Computed values

| Compound | Space group | Case | Method | Remark | Result | expt. |
|---|---|---|---|---|---|---|
| BaSrScFeO6 | No. 216 | cell parameters taken from BaSrLaFeO6 | HSE06 | - | largest single-site spin moment (m_max) 3.151 μ_B | - |
| TaTi5Fe2 | No. 115 | - | PET-OMat-S (machine-learned potential) | - | heat of formation -0.08 eV atom⁻¹ | - |
| BaLi4P2 | No. 166 | - | PET-OMat-S (machine-learned potential) | - | elastic stiffness coefficient c44 25.43 GPa; Poisson's ratio from the Hill-averaged bulk and shear moduli 0.183; isotropic aggregate V_P 5.369 km s⁻¹; polycrystalline transverse sound velocity 3.346 km s⁻¹; Debye temperature Θ_D from the average sound velocity 409.1 K | - |
| rutile-type RuO2 | - | -3% (001) biaxial strain | optB88-vdW | - | average DOS within approximately ±0.2 eV of the Fermi level 0.557 states/eV per atom; strain-induced change in total energy 26.23 meV per atom; ⟨σ_∥⟩ (tension positive) -13.76 GPa | - |
| C7H5NO5 | No. 2 | - | mBEEF | doubtful: it includes the strain energy of another functional's geometry | heat of formation -0.46 eV atom⁻¹ | - |
| BaZrO3 | No. 140 | - | BLYP | - | heat of formation -3.41 eV atom⁻¹ | BaZrO3 (cubic perovskite, Pm-3m): formation enthalpy -1779 kJ/mol (powder, 298.15 K, bomb calorimetry) |
| Pt3Rh2Al | Cmmm | - | PBEsol | without LO-TO splitting | highest phonon wavenumber at q = 0 (without LO–TO splitting) 303 cm-1 | - |
| LaTaN2O | No. 69 | - | HSE06 | doubtful | hole effective mass m_h* harmonically averaged over directions 2.506 m₀ | - |
| TaAlSi | No. 11 | - | CHGNet 0.3.0 (machine-learned potential) | - | mean atomic volume 15.6 A^3/atom | - |
| Al7Sb5As2 | No. 160 | +2% (0001) biaxial strain | PBEsol | - | hole effective mass m_h* harmonically averaged over directions 0.214 m₀; strain-induced change in total energy 7.905 meV per atom; ⟨σ_∥⟩ (tension positive) 2.277 GPa | - |
| C24H20O4 | No. 14 | - | HSE06+D3(BJ) | - | calculated E_g (direct) 0.926 eV | - |
| Al2CuInO5 | No. 156 | - | rev-vdW-DF2 | - | net magnetic moment μ 0.01 μ_B/atom | - |
| LaIn3 | Pm-3m | on the lattice of CaIn3 | PBEsol | - | lowest ω_opt(Γ) (< 0 if imaginary) 82.70 cm-1 | - |
| CoTl2 | No. 70 | - | MACE-MPA-0 (machine-learned potential) | - | lowest ω_opt(Γ) (< 0 if imaginary) -49.66 cm-1 | - |
| LaTlS2 | No. 166 | cell parameters taken from ErTlS2 | HISS | - | calculated E_g (direct) 2.810 eV | - |
| ZrSe3 | Cmcm | -2% biaxial strain in the (010) plane | rev-vdW-DF2 | - | average DOS within approximately ±0.2 eV of the Fermi level 0.204 states/eV per atom; strain-induced change in total energy 5.859 meV per atom; ⟨σ_∥⟩ (tension positive) -1.962 GPa | - |
| RuNiCo6 | No. 25 | - | MACE-MPA-0 (machine-learned potential) | - | mean atomic volume 11.3 A^3/atom | - |
| Tl2MnF4 | I4/mmm | - | WC | - | calculated bandgap energy 0.49 eV | - |
| Hg2Mg3SSe4 | No. 160 | uniaxial strain ε = +1.6% along [0001] | HSE06 | - | mean atomic volume 27.0 A^3/atom | - |
| Mo2InGaO8 | Imm2 | - | PBEsol | - | net magnetic moment μ 0.15 μ_B/atom | - |
| LaLuO3 | No. 167 | - | PBEsol | without LO-TO splitting | highest phonon wavenumber at q = 0 (without LO–TO splitting) 654 cm-1 | - |
| CoIn3 | No. 136 | uniaxial strain ε = +0.75% along [110] | PET-OMat-S (machine-learned potential) | - | strain-induced change in total energy 0.286 meV per atom; longitudinal stress in uniaxial tension (+) or compression (−) 0.599 GPa | - |
| MnS | No. 136 | under 7.5 GPa pressure | HSE06 | - | calculated bandgap energy 2.02 eV | - |
| W2Mn4GeSi | No. 123 | - | HSE06 | - | average DOS within approximately ±0.2 eV of the Fermi level 0.120 states/eV per atom; polycrystalline shear modulus in the Voigt-Reuss-Hill approximation 141.5 GPa; Hill-averaged Young's modulus 364.1 GPa; elastic stiffness coefficient c11 490.6 GPa; elastic stiffness coefficient c12 202.2 GPa; elastic stiffness coefficient c13 159.2 GPa | - |